Simulation summary

Ba2N2F in C2/c, #15, under biaxial strain of +2% in the (001) plane, other dimensions fixed | GGA-PBEsol | computed electronic band gap 0.00 eV
AgNaGe2H6 in Pm, #6 | DFT-LDA | computed electronic band gap 1.48 eV
Ge2SeTe in R3m, #160, biaxially strained by +1% in the (0001) plane | LDA (VWN) | computed electronic band gap 0.38 eV
GaIn3S4Te2 in Cm, #8 | DFT-LDA | computed electronic band gap 0.00 eV
V2CN in Amm2 | HSE06 hybrid DFT | computed electronic band gap 0.00 eV
Al2CO in P-4m2, +3% biaxial strain in the (001) plane | revM11 | computed electronic band gap 7.69 eV
GeSi5C6 in Pmm2, #25 | GFN1-xTB (tight binding) | computed electronic band gap 2.01 eV
ZnBeBr4 in I222, #23 | HISS+SOC | computed electronic band gap 5.78 eV
PbTl2Cl4 in C2/m, #12 | DD-RSH-CAM | computed electronic band gap 4.61 eV
Ti4O in Pm-3m, #221 | PBEsol+DMFT | computed electronic band gap 0.00 eV
AlGa3N4 in I-42m, #121 | HSE06 hybrid DFT | computed electronic band gap 3.63 eV [experiment: AlGa3N4 (alloy, P63mc): band gap = 3.95 eV (film, 106 nm, 300 K, spectroscopic ellipsometry)]
Mn4Rh4BiSb3 in P-43m | r2SCAN meta-GGA | computed electronic band gap 0.00 eV
YLiI4 in P2/m, #10 | PBE0-1/3 | computed electronic band gap 4.47 eV
TaNbPt2Zn8 in C2/m | rev-vdW-DF2 | computed electronic band gap 0.00 eV
PdLiKCl6 in P312, #149 | DD-RSH-CAM | computed electronic band gap 4.26 eV
BSi2P in I-42d, #122, +2.4% [100] uniaxial strain, lateral dimensions fixed | GGA-PBEsol | computed electronic band gap 0.16 eV